First-principles data

MACE-MPA-0 (machine-learned potential) gives TaIrCo₄ [F-43m] (under biaxial strain of +0.75% in the (001) plane) a V/N of 12.6 A^3/atom. PET-MAD-S 1.6 (machine-learned potential) gives hexagonal germania a V/N of 13.7 A^3/atom. In the lab, GeO2 (P3121) shows a volume of 13.53 Å³/atom (diffraction). r2SCAN+D3(BJ) predicts that α-carbon tetrafluoride [C2/c] (at a pressure of 8 GPa) (remark: doubtful: two programs disagree under rVV10) has a V/N of 9.2 A^3/atom. In the lab, CF4 (C2/c) at ambient pressure shows a volume of 13.32 Å³/atom (diffraction). sX-LDA gives Pb₂ZnO₃ [P-3m1] a V/N of 14.1 A^3/atom. PET-OMat-S (machine-learned potential) gives Ti3Pb5 [Pmmm] a V/N of 24.5 A^3/atom. rev-vdW-DF2 predicts that SrCdSCl₂ [P2/m] has a V/N of 26.2 A^3/atom. AM05 predicts that NiPdHg2 [P4/mmm] has a V/N of 15.9 A^3/atom. MS-PBEl predicts that FeHf2Ga2 [P4/mbm] has a V/N of 16.8 A^3/atom. DFT (PBEsol) gives Ce₂PdIn₈ [P4/mmm] (under uniaxial strain of +1.5% in the [100] direction) a V/N of 23.8 A^3/atom. DFT (PBEsol) gives Ti₄AuHgC₂ [P-6m2] a V/N of 13.9 A^3/atom. DFT (PBEsol) gives MgGa₂Te₄ [C2] a V/N of 31.4 A^3/atom. PET-OMat-S (machine-learned potential) predicts that Zr2CoIn8 [P4/mmm] has a V/N of 22.0 A^3/atom.